Computed values

PBE+D3(BJ) run on In₂SbAsSeTe₅ in Pm, -1% biaxial strain in the (001) plane finished: cell volume per atom = 28.5 Å^3/atom
SevenNet-l3i5 (machine-learned potential) run on CrGe₂S₃ in Immm, +2.4% uniaxial strain along [001] (remark: doubtful: it relaxed to a cell whose proportions differ from the given one's by over 8%) finished: cell volume per atom = 18.6 Å^3/atom
SevenNet-0 (machine-learned potential) run on Al₂Ga₂Sb₃As in Cm finished: cell volume per atom = 28.3 Å^3/atom
DFT-PBEsol run on Mo5B2Si in I4/mcm, at 10 GPa finished: cell volume per atom = 12.0 Å^3/atom; vs experiment: Mo5B2Si (I4/mcm) at ambient pressure: volume = 12.47 Å³/atom (diffraction)
DFT-PBE run on Li₂Na₂AsBr in R3m finished: cell volume per atom = 26.2 Å^3/atom
DFT-PBE run on TiHfSr₂O₆ in Fm3̄m, +1.6% biaxial strain in the (111) plane finished: cell volume per atom = 13.4 Å^3/atom
DFT-PBEsol run on ilmenite-type manganese metagermanate finished: cell volume per atom = 10.4 Å^3/atom; vs experiment: MnGeO3 (Pbca): volume = 12.07 Å³/atom (diffraction)
PW91 run on PbBaPI in Pmm2 finished: cell volume per atom = 48.7 Å^3/atom
PET-OMAD-S (machine-learned potential) run on Zn₃CdO₄ in Amm2 finished: cell volume per atom = 12.8 Å^3/atom
MACE-MPA-0 (machine-learned potential) run on Si₃CO₈ in C2, +0.75% biaxial strain in the (001) plane finished: cell volume per atom = 12.5 Å^3/atom
RPBE run on SnInNi in F4̄3m finished: cell volume per atom = 20.9 Å^3/atom
rev-vdW-DF2 run on CuBiSCl2 in Cmcm finished: cell volume per atom = 21.7 Å^3/atom; vs experiment: volume = 21.81 Å³/atom (diffraction)
PET-OMat-S (machine-learned potential) run on BAlAs₂ in P3m1 finished: cell volume per atom = 18.7 Å^3/atom
DFT-r2SCAN run on nickel disilicide (NiSi₂) in Fm3̄m finished: cell volume per atom = 13.0 Å^3/atom; vs experiment: volume = 13.17 Å³/atom (diffraction)
DFT-r2SCAN run on Al₃Ga₂ScN₆ in P3m1 finished: cell volume per atom = 11.4 Å^3/atom
PET-OMAD-S (machine-learned potential) run on NiAs-type CuSn finished: cell volume per atom = 18.2 Å^3/atom; vs experiment: volume = 19.33 Å³/atom (diffraction)